Simulation summary

forsterite (Mg2SiO4) (space group Pnma), +1.5% uniaxial strain along [100] by mBJ → calculated band gap 7.2 eV; vs experimental value: unstrained Mg2SiO4 (forsterite, Pnma): band gap 8.8 eV (298 K, approximate value)
MgZnTe2 (space group R3m) by PET-MAD-S 1.6 (machine-learned potential) → shear modulus (Hill average) 17.38 GPa, Young's modulus (Hill average) 45.52 GPa, elastic constant C11 67.14 GPa, elastic constant C12 26.82 GPa, elastic constant C13 23.90 GPa, elastic constant C33 75.25 GPa
SrCaZr2O6 (space group Imm2, orthorhombic) by SevenNet-l3i5+D3(BJ) (machine-learned potential) → energy of formation -3.3 eV/atom
8H-SiC (space group P63mc), +1.5% biaxial strain in the (0001) plane, other dimensions held by HSE06@PBE → calculated band gap 2.7 eV; vs experimental value: unstrained SiC (8H, P63mc): band gap 2.86 eV (indirect, exciton gap)
indium monosulfide (InS) (space group Pnma, orthorhombic) by PET-OMat-S (machine-learned potential) → energy of formation -0.4 eV/atom; vs experimental value: InS (Pnnm): formation enthalpy -138.1 kJ/mol (298.15 K)
TiSSe, sheet, +2.4% biaxial strain in its plane by LDA (remark: doubtful) → work function 5.6 eV
ordered PtGe0.5Si0.5 (space group Pmn2_1, orthorhombic), +1.5% [010] uniaxial strain by PBEsol → density of states within about 0.2 eV of the Fermi level 0.236 states/eV per atom, energy relative to the unstrained cell 1.339 meV/atom, uniaxial stress, positive in tension 1.744 GPa
AuIn2 (space group R3m, rhombohedral) by rSCAN (remark: doubtful: it includes the strain energy of another functional's geometry) → energy of formation -0.1 eV/atom; vs experimental value: AuIn2 (Fm-3m): formation enthalpy -18 kcal/mol (298.15 K)
ZrHfSiO6 (space group P2, monoclinic) by PBEsol → shortest distance from Si to its first shell of neighbours 1.631 Å, longest distance from Si to its first shell of neighbours 1.631 Å
Fe5Ni (space group R-3m, rhombohedral), (11-20) in-plane biaxial strain of +1.6% by PBE → lattice constant c 19.28 Å, density 6.757 g/cm³, mean distance to the nearest neighbour 2.370 Å, shortest distance from Ni to its first shell of neighbours 2.373 Å, longest distance from Ni to its first shell of neighbours 2.401 Å, strain normal to the (11-20) plane -2.695 %
CaGa2SnO6 (space group R-3, rhombohedral), pressure: 3 GPa by PBEsol (remark: without LO-TO splitting) → top optical phonon 608 cm-1
Mn2P2O7 (space group C2/m), started as C2/m by LDA → shortest distance from Mn to another atom 2.078 Å
CsAu3O2 (space group P-3m1, trigonal) by PBEsol → elastic Debye temperature 79.71 K
NbTi3C2Si2 (space group Pmm2, orthorhombic) by optB88-vdW → density of states within about 0.2 eV of the Fermi level 0.689 states/eV per atom
Al2PAs (space group P-4m2), -2.4% biaxial strain in the (001) plane by GFN1-xTB (tight binding) → volume 21 Å³/atom
InAl2As3 (space group P3m1, trigonal), +2.4% [0001] uniaxial strain by PBE0 → calculated smallest direct gap 2.081 eV
ScCdInO4 (space group Imma, orthorhombic), -3% [100] uniaxial strain by PBE → energy relative to the unstrained cell 6.236 meV/atom, uniaxial stress, positive in tension -4.643 GPa
IrPdSi2 (space group Pmn21) by MACE-MPA-0 (machine-learned potential) → energy of formation -0.6 eV/atom
pyrochlore lanthanum dititanate, (001) in-plane biaxial strain of +2% by r2SCAN → volume 13 Å³/atom; vs experimental value: unstrained La2Ti2O7 (P21): volume 12.65 Å³/atom (diffraction)
MoSnO4 (space group Cmmm, orthorhombic), +1.2% [010]/[100] shear strain by PBE → net moment 0.0 μB/atom
Zn3STe2 (space group Cm), +1.5% biaxial strain in the (010) plane by PBE → energy relative to the unstrained cell 3.091 meV/atom, mean in-plane stress, positive in tension 1.451 GPa
CrFeAlSb (space group P2_1, monoclinic) by PBE → volume 15 Å³/atom
WTi2CrN4 (space group P-3m1, trigonal) by SevenNet-0 (machine-learned potential) (remark: not the ground state) → lowest optical phonon at the zone centre (negative if imaginary) -80.17 cm⁻¹
zincblende Si0.5Ge0.5, (001) in-plane biaxial strain of -0.75% by PBE → density 3.821 g/cm³, mean distance to the nearest neighbour 2.423 Å, shortest distance from Si to its first shell of neighbours 2.423 Å, longest distance from Si to its first shell of neighbours 2.423 Å, strain normal to the (001) plane 0.533 %
HfMoN2 (space group P-3m1, trigonal), (10-10) in-plane biaxial strain of +1.6% by PBE → energy relative to the unstrained cell 10.95 meV/atom, mean in-plane stress, positive in tension 9.651 GPa
Pb2ZrHfO6 (space group Cm, monoclinic), using the Pb2ZrTiO6 cell parameters by HSE06 → calculated smallest direct gap 3.936 eV
Ir3CdN (space group Pm-3m, cubic) by PET-OMat-S (machine-learned potential) → lowest optical phonon at the zone centre (negative if imaginary) -126.0 cm⁻¹
BiTiO3 (space group Pm-3m) by LDA → density of states within about 0.2 eV of the Fermi level 0.449 states/eV per atom
NiAl2 (space group P2_1/m, monoclinic), +1.12% [100]/[010] shear strain by r2SCAN → density of states within about 0.2 eV of the Fermi level 0.435 states/eV per atom
Na2HgGeO4 (space group Pmm2, orthorhombic) by PBE → volume 13 Å³/atom
Cu2PbGeS4 (space group I-4), +2.4% biaxial strain in the (001) plane by WC (remark: doubtful) → mean electron mass 0.40 m_e
HfSnSe2Te2, free-standing 2D crystal, uniaxially strained in-plane by +4%, normal to a shortest lattice vector by PBE → transverse strain in the plane -0.552 %